Relaxed structures from a DFT study of Zr on Mo's site in MoS2 (P63/mmc)

They can include metastable forms and reference structures, such as a clean host or a free molecule. Learned potentials proposed many of the starting structures, and made any amorphous part.

A periodic cell (Mo17S36Zr, net moment 2 μB), relaxed in HSE06:
54
Lattice="9.5196 0 0 4.7598 8.2442 0 0 0 12.4361" pbc="T T T"
S 1.676 0.86 1.529
S 7.842 0.864 1.539
S 9.515 3.773 1.529
S 4.75 0.913 1.562
S 3.185 3.673 1.577
S 6.357 3.663 1.583
S 4.762 6.43 1.585
S 7.955 6.423 1.56
S 11.092 6.407 1.561
Mo 3.196 1.834 3.104
Mo 6.286 1.815 3.106
Zr 9.523 1.833 3.105
Mo 4.769 4.587 3.104
Mo 7.938 4.631 3.105
Mo 11.114 4.598 3.105
Mo 6.4 7.303 3.103
Mo 9.52 7.329 3.105
Mo 12.639 7.286 3.103
S 4.749 0.912 4.648
S 3.185 3.673 4.632
S 6.357 3.663 4.627
S 4.762 6.429 4.623
S 7.953 6.424 4.649
S 11.094 6.407 4.648
S 1.677 0.86 4.679
S 7.842 0.865 4.67
S 9.515 3.772 4.681
S 3.175 1.832 7.792
S 6.347 1.832 7.791
S 9.52 1.832 7.79
S 4.761 4.58 7.79
S 7.934 4.581 7.791
S 11.107 4.58 7.79
S 6.347 7.328 7.791
S 9.52 7.329 7.791
S 12.694 7.329 7.79
Mo 1.591 0.92 9.325
Mo 4.764 0.92 9.326
Mo 7.937 0.92 9.325
Mo 3.178 3.668 9.325
Mo 6.351 3.668 9.325
Mo 9.524 3.668 9.324
Mo 4.764 6.416 9.325
Mo 7.937 6.416 9.325
Mo 11.111 6.417 9.324
S 3.173 1.833 10.859
S 6.348 1.833 10.859
S 9.52 1.833 10.859
S 4.76 4.582 10.859
S 7.933 4.582 10.858
S 11.107 4.582 10.858
S 6.347 7.329 10.858
S 9.52 7.329 10.858
S 12.693 7.329 10.858

A periodic cell (Mo17S36Zr), relaxed in DD-RSH-CAM:
54
Lattice="9.5196 0 0 4.7598 8.2442 0 0 0 12.4361" pbc="T T T"
S 1.681 0.865 1.543
S 7.844 0.867 1.537
S 9.521 3.771 1.543
S 4.763 0.913 1.573
S 3.17 3.665 1.585
S 6.355 3.667 1.586
S 4.764 6.422 1.588
S 7.945 6.42 1.574
S 11.102 6.421 1.572
Mo 3.197 1.813 3.105
Mo 6.313 1.815 3.103
Zr 9.508 1.822 3.102
Mo 4.756 4.578 3.103
Mo 7.933 4.616 3.103
Mo 11.098 4.612 3.103
Mo 6.378 7.31 3.104
Mo 9.517 7.327 3.105
Mo 12.66 7.309 3.104
S 4.764 0.914 4.636
S 3.172 3.667 4.622
S 6.354 3.668 4.62
S 4.764 6.421 4.619
S 7.943 6.419 4.634
S 11.103 6.42 4.636
S 1.678 0.866 4.665
S 7.846 0.867 4.669
S 9.52 3.771 4.663
S 3.175 1.829 7.792
S 6.348 1.83 7.792
S 9.521 1.831 7.792
S 4.761 4.579 7.793
S 7.934 4.579 7.792
S 11.108 4.579 7.791
S 6.349 7.328 7.793
S 9.522 7.328 7.792
S 12.694 7.328 7.792
Mo 1.592 0.921 9.326
Mo 4.765 0.921 9.326
Mo 7.938 0.921 9.326
Mo 3.177 3.668 9.326
Mo 6.351 3.668 9.326
Mo 9.525 3.669 9.325
Mo 4.764 6.417 9.325
Mo 7.938 6.417 9.326
Mo 11.111 6.417 9.325
S 3.173 1.834 10.86
S 6.346 1.834 10.86
S 9.52 1.835 10.859
S 4.759 4.582 10.858
S 7.934 4.582 10.858
S 11.105 4.583 10.859
S 6.346 7.331 10.859
S 9.52 7.331 10.859
S 12.692 7.332 10.859

A periodic cell (Mo17S36Zr, charge -1, net moment 1 μB), relaxed in DD-RSH-CAM:
54
Lattice="9.5196 0 0 4.7598 8.2442 0 0 0 12.4361" pbc="T T T"
S 1.677 0.869 1.533
S 7.845 0.868 1.53
S 9.521 3.769 1.535
S 4.763 0.913 1.565
S 3.171 3.666 1.584
S 6.354 3.667 1.585
S 4.764 6.421 1.586
S 7.943 6.42 1.572
S 11.101 6.421 1.566
Mo 3.199 1.813 3.104
Mo 6.312 1.817 3.104
Zr 9.51 1.823 3.104
Mo 4.757 4.579 3.104
Mo 7.933 4.614 3.104
Mo 11.101 4.613 3.104
Mo 6.375 7.31 3.104
Mo 9.518 7.328 3.104
Mo 12.662 7.307 3.104
S 4.763 0.912 4.644
S 3.172 3.666 4.624
S 6.354 3.667 4.623
S 4.764 6.42 4.623
S 7.943 6.419 4.637
S 11.102 6.42 4.642
S 1.677 0.868 4.675
S 7.846 0.867 4.678
S 9.522 3.767 4.673
S 3.175 1.832 7.79
S 6.347 1.832 7.79
S 9.521 1.833 7.789
S 4.761 4.58 7.789
S 7.934 4.58 7.79
S 11.107 4.58 7.789
S 6.347 7.329 7.79
S 9.521 7.329 7.79
S 12.694 7.329 7.789
Mo 1.591 0.921 9.325
Mo 4.764 0.921 9.325
Mo 7.938 0.921 9.325
Mo 3.178 3.668 9.325
Mo 6.35 3.668 9.325
Mo 9.524 3.669 9.325
Mo 4.764 6.416 9.325
Mo 7.937 6.416 9.325
Mo 11.111 6.416 9.325
S 3.174 1.833 10.861
S 6.348 1.833 10.861
S 9.521 1.833 10.861
S 4.76 4.581 10.861
S 7.934 4.581 10.86
S 11.107 4.582 10.86
S 6.347 7.33 10.86
S 9.521 7.329 10.86
S 12.693 7.33 10.86

A periodic cell (Mo17S36Zr, charge -2), relaxed in DD-RSH-CAM with forces of up to 0.11 eV/Å left:
54
Lattice="9.5196 0 0 4.7598 8.2442 0 0 0 12.4361" pbc="T T T"
S 1.653 0.864 1.54
S 7.832 0.861 1.538
S 9.506 3.75 1.54
S 4.745 0.903 1.573
S 3.154 3.655 1.601
S 6.335 3.657 1.601
S 4.746 6.41 1.602
S 7.923 6.409 1.589
S 11.085 6.41 1.576
Mo 3.185 1.804 3.122
Mo 6.293 1.809 3.122
Zr 9.493 1.815 3.124
Mo 4.742 4.571 3.122
Mo 7.915 4.599 3.121
Mo 11.086 4.603 3.122
Mo 6.353 7.303 3.122
Mo 9.503 7.32 3.121
Mo 12.646 7.296 3.123
S 3.155 3.655 4.643
S 6.335 3.657 4.643
S 4.745 6.409 4.644
S 1.657 0.862 4.706
S 4.746 0.901 4.67
S 7.831 0.859 4.708
S 9.505 3.752 4.705
S 7.925 6.409 4.653
S 11.085 6.41 4.667
S 3.175 1.834 7.787
S 6.348 1.834 7.786
S 9.521 1.834 7.786
S 4.761 4.582 7.785
S 7.933 4.581 7.788
S 11.107 4.581 7.787
S 6.346 7.329 7.788
S 9.52 7.33 7.788
S 12.695 7.331 7.786
Mo 1.591 0.921 9.323
Mo 4.765 0.921 9.324
Mo 7.938 0.921 9.323
Mo 3.179 3.669 9.324
Mo 6.349 3.668 9.324
Mo 9.524 3.669 9.325
Mo 4.763 6.415 9.324
Mo 7.937 6.416 9.324
Mo 11.112 6.416 9.323
S 3.175 1.833 10.861
S 6.349 1.832 10.861
S 9.522 1.833 10.861
S 4.762 4.58 10.863
S 7.933 4.58 10.86
S 11.108 4.581 10.861
S 6.347 7.329 10.86
S 9.521 7.328 10.86
S 12.694 7.329 10.86

A periodic cell (Mo17S36Zr, charge +1, net moment 1 μB), relaxed in DD-RSH-CAM with forces of up to 0.16 eV/Å left:
54
Lattice="9.5196 0 0 4.7598 8.2442 0 0 0 12.4361" pbc="T T T"
S 1.685 0.859 1.543
S 7.856 0.862 1.544
S 9.527 3.771 1.548
S 4.77 0.914 1.574
S 3.193 3.666 1.585
S 6.37 3.661 1.587
S 4.776 6.426 1.585
S 7.964 6.418 1.566
S 11.109 6.409 1.571
Mo 3.204 1.821 3.106
Mo 6.316 1.814 3.111
Zr 9.524 1.821 3.113
Mo 4.775 4.583 3.105
Mo 7.945 4.624 3.111
Mo 11.115 4.601 3.107
Mo 6.4 7.302 3.101
Mo 9.528 7.325 3.105
Mo 12.665 7.297 3.1
S 4.765 0.912 4.638
S 3.191 3.672 4.626
S 6.367 3.664 4.627
S 4.774 6.426 4.622
S 7.96 6.425 4.645
S 11.112 6.414 4.639
S 1.695 0.856 4.673
S 7.849 0.862 4.673
S 9.527 3.773 4.673
S 3.176 1.831 7.793
S 6.347 1.83 7.794
S 9.52 1.832 7.793
S 4.761 4.578 7.794
S 7.935 4.579 7.793
S 11.106 4.578 7.792
S 6.348 7.327 7.794
S 9.52 7.329 7.794
S 12.695 7.329 7.793
Mo 1.592 0.921 9.323
Mo 4.765 0.922 9.325
Mo 7.939 0.922 9.324
Mo 3.179 3.67 9.324
Mo 6.352 3.669 9.324
Mo 9.525 3.67 9.324
Mo 4.765 6.419 9.324
Mo 7.938 6.418 9.324
Mo 11.112 6.417 9.322
S 3.171 1.834 10.855
S 6.348 1.834 10.855
S 9.519 1.834 10.854
S 4.758 4.583 10.854
S 7.932 4.583 10.854
S 11.107 4.584 10.854
S 6.346 7.332 10.854
S 9.52 7.329 10.854
S 12.691 7.331 10.854

A periodic cell (Mo17S36Zr, net moment 2 μB), relaxed in DD-RSH-CAM:
54
Lattice="9.5196 0 0 4.7598 8.2442 0 0 0 12.4361" pbc="T T T"
S 1.677 0.86 1.527
S 7.841 0.864 1.536
S 9.515 3.774 1.528
S 4.752 0.914 1.564
S 3.185 3.672 1.579
S 6.356 3.663 1.583
S 4.763 6.43 1.585
S 7.955 6.423 1.561
S 11.094 6.408 1.562
Mo 3.195 1.832 3.105
Mo 6.29 1.816 3.106
Zr 9.521 1.832 3.105
Mo 4.768 4.587 3.104
Mo 7.937 4.629 3.106
Mo 11.112 4.598 3.105
Mo 6.398 7.303 3.103
Mo 9.52 7.329 3.105
Mo 12.642 7.288 3.103
S 4.75 0.913 4.646
S 3.184 3.673 4.63
S 6.357 3.663 4.627
S 4.762 6.429 4.623
S 7.953 6.424 4.648
S 11.095 6.409 4.646
S 1.678 0.86 4.681
S 7.841 0.864 4.672
S 9.515 3.773 4.682
S 3.175 1.832 7.792
S 6.346 1.832 7.792
S 9.52 1.832 7.791
S 4.761 4.58 7.791
S 7.934 4.58 7.792
S 11.107 4.58 7.791
S 6.347 7.328 7.792
S 9.52 7.329 7.792
S 12.694 7.329 7.791
Mo 1.591 0.92 9.325
Mo 4.764 0.921 9.326
Mo 7.938 0.92 9.325
Mo 3.178 3.669 9.325
Mo 6.351 3.668 9.325
Mo 9.524 3.669 9.324
Mo 4.764 6.416 9.325
Mo 7.937 6.416 9.325
Mo 11.111 6.417 9.324
S 3.173 1.833 10.858
S 6.348 1.833 10.858
S 9.52 1.833 10.858
S 4.76 4.582 10.858
S 7.933 4.581 10.857
S 11.107 4.582 10.857
S 6.347 7.329 10.858
S 9.52 7.328 10.858
S 12.693 7.329 10.858
